{"formula": "rock-salt CsCl", "sg": "Fm-3m", "measured": "refractive index 1.534 (at 589 nm, 6-coordinate polymorph); CsCl (Pm-3m): electronic permittivity 2.6", "xc": "DFT-PBEsol", "mean electronic dielectric constant ε∞": 2.501, "mean long-wavelength refractive index": 1.581, "Δn (ne − no)": 0.000}